Computed values

CsRuSe2 in C2/c by r²SCAN+rVV10 -> calculated band-gap energy 0.27 eV
CsNiP in P-1 by r²SCAN+rVV10 -> calculated band-gap energy 0.00 eV
CsLiThTe3 in Cmcm by DFT-HSE06 -> calculated band-gap energy 2.31 eV
NaMoCl6 in P42/m by DFT-HSE06 -> calculated band-gap energy 1.43 eV
ordered Mg0.25Zn0.75S in P-43m by GW (G0W0@r²SCAN) -> calculated band-gap energy 4.02 eV; vs experiment: Mg0.25Zn0.75S (alloy, P63mc): band gap 3.95 eV (film, 300 K, optical transmission)
Ti2NbZn in I4/mmm by DFT-r2SCAN -> calculated band-gap energy 0.00 eV
C18H9Cl2N3O3 in P-1 by DFT-HSE06 -> calculated band-gap energy 3.92 eV
NaAgF6 in R-3 by DFT-HSE06 -> calculated band-gap energy 3.68 eV
Cs2BaPu3O12 in P-1 by DFT-HSE06 -> calculated band-gap energy 2.68 eV
C26H20O4 in P-1 by DFT-HSE06 -> calculated band-gap energy 4.93 eV
TaHSe in P-3m1 by r²SCAN+rVV10 -> calculated band-gap energy 0.00 eV
MnAlGe in Cm by DFT-HSE06 -> calculated band-gap energy 0.00 eV; vs experiment: MnAlGe (P4/nmm): band gap 0 eV (metallic, no gap)
hexaborane (B6H10) in Cmc2_1 by DFT-HSE06 -> calculated band-gap energy 4.77 eV
Ce2AmBi3 in P-3m1 by DFT-HSE06 -> calculated band-gap energy 0.00 eV
Y3Hf3TaN8 in R-3m by DFT-HSE06 -> calculated band-gap energy 0.00 eV
neodymium bismuthide (NdBi) in Fm-3m by r²SCAN+rVV10 (remark: 4f levels left out) -> calculated band-gap energy 0.00 eV
Ca2Ge2Si in C2/m by DFT-HSE06 -> calculated band-gap energy 0.00 eV
KGdPo2 in R-3m by DFT-HSE06 -> calculated band-gap energy 1.64 eV
W11MoO36 in Pmmm by DFT-HSE06 -> calculated band-gap energy 1.59 eV
LiBa4Pa3S12 in Im-3m by r²SCAN+rVV10 -> calculated band-gap energy 1.92 eV
KH3P2O6 in P2_1/c by DFT-HSE06 -> calculated band-gap energy 7.36 eV
LaCrRuO6 in P-1 by DFT-HSE06 -> calculated band-gap energy 2.21 eV
Li2CaMnCl6 in R3 by DFT-HSE06 -> calculated band-gap energy 5.81 eV
Ca2Ni4Ga3Si in P-4m2 by DFT-r2SCAN -> calculated band-gap energy 0.00 eV
C7H4S3 in C2/c by DFT-HSE06 -> calculated band-gap energy 2.41 eV
Ti2NiPtCu2Al2 in P-4m2 by DFT-r2SCAN -> calculated band-gap energy 0.00 eV
Cs2AlP3O10 in P2_1/c by DFT-HSE06 -> calculated band-gap energy 6.54 eV
Ca2PdZn4Ge3 in P-4m2 by DFT-r2SCAN -> calculated band-gap energy 0.00 eV
Cs2LiScSb2 in Ibam by DFT-HSE06 -> calculated band-gap energy 1.54 eV
Na2HgIn2Cl6 in C2/m by r²SCAN+rVV10 -> calculated band-gap energy 2.67 eV
SrCoZn2Ga in P4/mmm by DFT-r2SCAN -> calculated band-gap energy 0.00 eV
InV3O8 in P1 by DFT-HSE06 -> calculated band-gap energy 2.31 eV